First-principles data

At the r2SCAN level, Mo6Co7 in R-3m shows a density of 9.84 g/cm³, an energy above competing phases of 83 meV/atom, a cohesive energy of 5.06 eV/atom and a states at Fermi level of 0.86 per eV per atom. According to r2SCAN+U, the (001) surface of BaCa3Ni4(SO4)8 in C2 has a surface energy of 0.56 J/m². At the r2SCAN level, ZrTa2B6 in P6/mmm shows a formation energy of -0.81 eV per atom. According to r2SCAN, rock-salt tungsten mononitride has a volume of 10.2 Å³ per atom. As measured, WN (P-6m2) has a volume of 10.23 Å³/atom (diffraction).